Simulation summary

## β-silicon nitride (space group P6_3/m), at 9 GPa
DFT (PBEsol) results
conduction-band effective mass: 0.49 m_0
measured: Si3N4 (amorphous): electron mass = 0.5 m_e (film, approximate value)

## orthorhombic tungsten diphosphide
DFT (PBEsol) results
a-axis lattice constant: 3.152 Å
b lattice parameter: 11.14 Å
c lattice constant: 4.960 Å
theoretical density: 9.372 g cm⁻³
average nearest-neighbor distance ⟨d_NN⟩: 2.268 Å
min. W–1NN distance: 2.475 Å
measured: a = 3.168, b = 11.165, c = 4.975 Å (295 K, X-ray diffraction, on the paper's own axes), density = 9.17 g/cm³ (MoP2 type)